Computed values

We ran MACE-MPA-0 (machine-learned potential) on Ca2TiReO6 [Fm-3m] and found that its isotropic aggregate VP is 7.084 km s⁻¹, its transverse acoustic velocity vT in polycrystalline form is 3.520 km s⁻¹ and its Debye temperature ΘD from the average sound velocity is 511.9 K.
We ran LDA on germanium and found that its isotropic aggregate VP is 5.167 km s⁻¹, its transverse acoustic velocity vT in polycrystalline form is 3.175 km s⁻¹ and its Debye temperature ΘD from the average sound velocity is 373.2 K. When Ge (Fd-3m) is measured, the longitudinal speed of sound is 5.41 km/s, the transverse speed of sound is 3.207 km/s (cubic, 0 K) and the Debye temperature is 375 K (0 K, from elastic constants).
We ran PET-OMAD-S (machine-learned potential) on cubic RbPbI3 [Pm-3m] and found that its isotropic aggregate VP is 2.341 km s⁻¹, its transverse acoustic velocity vT in polycrystalline form is 1.187 km s⁻¹ and its Debye temperature ΘD from the average sound velocity is 108.6 K.
We ran MACE-MPA-0 (machine-learned potential) on Cu3Sb2P4 [P-43m] and found that its isotropic aggregate VP is 4.240 km s⁻¹, its transverse acoustic velocity vT in polycrystalline form is 1.849 km s⁻¹ and its Debye temperature ΘD from the average sound velocity is 223.3 K.
We ran PBE on WMn intermetallic [Pm-3m] (remark: doubtful) and found that its isotropic aggregate VP is 5.074 km s⁻¹, its transverse acoustic velocity vT in polycrystalline form is 2.124 km s⁻¹ and its Debye temperature ΘD from the average sound velocity is 300.8 K.
We ran PET-MAD-S 1.6 (machine-learned potential) on cubic perovskite rubidium magnesium fluoride and found that its isotropic aggregate VP is 5.777 km s⁻¹, its transverse acoustic velocity vT in polycrystalline form is 3.474 km s⁻¹ and its Debye temperature ΘD from the average sound velocity is 482.2 K.
When half-Heusler ScNiSb is calculated with PBEsol+U, the isotropic aggregate VP is 5.478 km s⁻¹, the transverse acoustic velocity vT in polycrystalline form is 3.175 km s⁻¹ and the Debye temperature ΘD from the average sound velocity is 400.9 K.
When CsCl-type ruthenium monosilicide is calculated with PET-OMat-S (machine-learned potential), the isotropic aggregate VP is 6.923 km s⁻¹, the transverse acoustic velocity vT in polycrystalline form is 3.733 km s⁻¹ and the Debye temperature ΘD from the average sound velocity is 532.4 K.
When Ba2ZrHfO6 (barium zirconium hafnium oxide) [Fm-3m] is calculated with MACE-MPA-0 (machine-learned potential), the isotropic aggregate VP is 6.266 km s⁻¹, the transverse acoustic velocity vT in polycrystalline form is 3.601 km s⁻¹ and the Debye temperature ΘD from the average sound velocity is 481.2 K.
When iridium is calculated with GFN1-xTB (tight binding), the isotropic aggregate VP is 4.122 km s⁻¹, the transverse acoustic velocity vT in polycrystalline form is 2.278 km s⁻¹ and the Debye temperature ΘD from the average sound velocity is 304.6 K. As measured, it has a longitudinal speed of sound of 5.444 km/s (298 K, quasi-isotropic), a transverse speed of sound of 3050 m/s, or 3.05 km/s (fcc) and a Debye temperature of 420 K (calorimetric, limit T to 0 K).
We ran LDA on carbon [Fd-3m] and found that its isotropic aggregate VP is 18.20 km s⁻¹, its transverse acoustic velocity vT in polycrystalline form is 12.34 km s⁻¹ and its Debye temperature ΘD from the average sound velocity is 2268 K. In experiments on C (Fd-3m), the longitudinal speed of sound is 18000 m/s (diamond), the transverse speed of sound is 12.35 km/s (295 K, Voigt-Reuss-Hill average of measured elastic constants) and the Debye temperature is 1860 K (diamond).
When La4SbBi3 [Pm-3m] is calculated with AM05 (remark: doubtful), the isotropic aggregate VP is 3.149 km s⁻¹, the transverse acoustic velocity vT in polycrystalline form is 1.547 km s⁻¹ and the Debye temperature ΘD from the average sound velocity is 158.2 K.
We ran PET-OMat-S (machine-learned potential) on NiIn2S4 [Fd-3m] and found that its isotropic aggregate VP is 4.445 km s⁻¹, its transverse acoustic velocity vT in polycrystalline form is 1.975 km s⁻¹ and its Debye temperature ΘD from the average sound velocity is 240.7 K.
We ran CHGNet 0.3.0 (machine-learned potential) on B1 germanium carbide and found that its isotropic aggregate VP is 7.732 km s⁻¹, its transverse acoustic velocity vT in polycrystalline form is 3.666 km s⁻¹ and its Debye temperature ΘD from the average sound velocity is 564.4 K.
When antifluorite magnesium germanide is calculated with PBEsol, the isotropic aggregate VP is 5.947 km s⁻¹, the transverse acoustic velocity vT in polycrystalline form is 3.721 km s⁻¹ and the Debye temperature ΘD from the average sound velocity is 439.3 K. As measured, it has a Debye temperature of 363 K (300 K).
When HfPd [Pm-3m] is calculated with MACE-MPA-0 (machine-learned potential), the isotropic aggregate VP is 3.758 km s⁻¹, the transverse acoustic velocity vT in polycrystalline form is 1.608 km s⁻¹ and the Debye temperature ΘD from the average sound velocity is 204.9 K.
When VFeSb (vanadium iron antimonide) [F-43m] is calculated with SevenNet-l3i5 (machine-learned potential), the isotropic aggregate VP is 5.623 km s⁻¹, the transverse acoustic velocity vT in polycrystalline form is 1.959 km s⁻¹ and the Debye temperature ΘD from the average sound velocity is 262.2 K.
We ran SevenNet-0 (machine-learned potential) on arsenic [Pm-3m] and found that its isotropic aggregate VP is 4.813 km s⁻¹, its transverse acoustic velocity vT in polycrystalline form is 2.803 km s⁻¹ and its Debye temperature ΘD from the average sound velocity is 339.2 K. Measurements on As (rhombohedral, R-3m) find a Debye temperature of 275 K (298 K, calorimetric).
When CdPt3 intermetallic [Pm-3m] is calculated with MACE-MPA-0 (machine-learned potential), the isotropic aggregate VP is 3.756 km s⁻¹, the transverse acoustic velocity vT in polycrystalline form is 1.817 km s⁻¹ and the Debye temperature ΘD from the average sound velocity is 238.9 K.
We ran PBEsol on ReSTe [F-43m] and found that its isotropic aggregate VP is 3.962 km s⁻¹, its transverse acoustic velocity vT in polycrystalline form is 2.258 km s⁻¹ and its Debye temperature ΘD from the average sound velocity is 270.8 K.
When CoPtAl intermetallic [F-43m] is calculated with EAM (force field), the isotropic aggregate VP is 4.345 km s⁻¹, the transverse acoustic velocity vT in polycrystalline form is 1.300 km s⁻¹ and the Debye temperature ΘD from the average sound velocity is 176.9 K.
When copper(II) selenide [F-43m] is calculated with PET-MAD-S 1.6 (machine-learned potential), the isotropic aggregate VP is 4.188 km s⁻¹, the transverse acoustic velocity vT in polycrystalline form is 1.692 km s⁻¹ and the Debye temperature ΘD from the average sound velocity is 210.0 K.
We ran PBE on Al3PAs2 [Imm2] and found that its isotropic aggregate VP is 6.330 km s⁻¹, its transverse acoustic velocity vT in polycrystalline form is 3.621 km s⁻¹ and its Debye temperature ΘD from the average sound velocity is 423.3 K.
We ran MACE-MPA-0 (machine-learned potential) on Fe3RhN (iron rhodium nitride) [Pm-3m] and found that its isotropic aggregate VP is 5.505 km s⁻¹, its transverse acoustic velocity vT in polycrystalline form is 3.019 km s⁻¹ and its Debye temperature ΘD from the average sound velocity is 444.4 K.
We ran PBE on Lu4Sb3P [Pm-3m] (remark: doubtful) and found that its isotropic aggregate VP is 3.756 km s⁻¹, its transverse acoustic velocity vT in polycrystalline form is 2.176 km s⁻¹ and its Debye temperature ΘD from the average sound velocity is 241.0 K.
When Mn3Pt [Pm-3m] is calculated with MACE-MPA-0 (machine-learned potential) (remark: not the ground state), the isotropic aggregate VP is 4.647 km s⁻¹, the transverse acoustic velocity vT in polycrystalline form is 2.686 km s⁻¹ and the Debye temperature ΘD from the average sound velocity is 373.1 K.
When PtIrSi [F-43m] is calculated with SevenNet-l3i5 (machine-learned potential), the isotropic aggregate VP is 4.448 km s⁻¹, the transverse acoustic velocity vT in polycrystalline form is 1.770 km s⁻¹ and the Debye temperature ΘD from the average sound velocity is 239.8 K.
When rock-salt ZnO [Fm-3m] is calculated with rigid-ion Morse (force field), the isotropic aggregate VP is 6.783 km s⁻¹, the transverse acoustic velocity vT in polycrystalline form is 3.911 km s⁻¹ and the Debye temperature ΘD from the average sound velocity is 620.3 K. In experiments on ZnO (P63mc), the longitudinal speed of sound is 5.96 km/s (Voigt-Reuss-Hill average of measured elastic constants) and the transverse speed of sound is 3 km/s. In experiments on ZnO (wurtzite, P63mc), the Debye temperature is 400 K (300 K).
When zinc-blende CdTe [F-43m] is calculated with PET-OMAD-S (machine-learned potential), the isotropic aggregate VP is 3.188 km s⁻¹, the transverse acoustic velocity vT in polycrystalline form is 1.532 km s⁻¹ and the Debye temperature ΘD from the average sound velocity is 157.9 K. As measured, it has a longitudinal speed of sound of 3.4 km/s (zincblende, 300 K), a transverse speed of sound of 1.7 km/s (zincblende, 300 K) and a Debye temperature of 160 K (calorimetric, limit T to 0 K).
We ran LDA on beta-mercury sulfide [F-43m] and found that its isotropic aggregate VP is 3.367 km s⁻¹, its transverse acoustic velocity vT in polycrystalline form is 1.432 km s⁻¹ and its Debye temperature ΘD from the average sound velocity is 165.2 K. In the lab, HgS (cinnabar, P3121) shows a longitudinal speed of sound of 2.4 km/s and a transverse speed of sound of 1.27 km/s. In the lab, HgS (phase not stated) shows a Debye temperature of 152 K (calorimetric, extrapolated to 0 K).
We ran PET-MAD-S 1.6 (machine-learned potential) on vacancy-ordered double perovskite Rb2WCl6 [Fm-3m] and found that its isotropic aggregate VP is 2.397 km s⁻¹, its transverse acoustic velocity vT in polycrystalline form is 1.212 km s⁻¹ and its Debye temperature ΘD from the average sound velocity is 134.9 K.
We ran PET-OMAD-S (machine-learned potential) on Cu3Au-type Ag3Au (on the lattice of Ag3In) and found that its isotropic aggregate VP is 3.266 km s⁻¹, its transverse acoustic velocity vT in polycrystalline form is 1.606 km s⁻¹ and its Debye temperature ΘD from the average sound velocity is 205.8 K.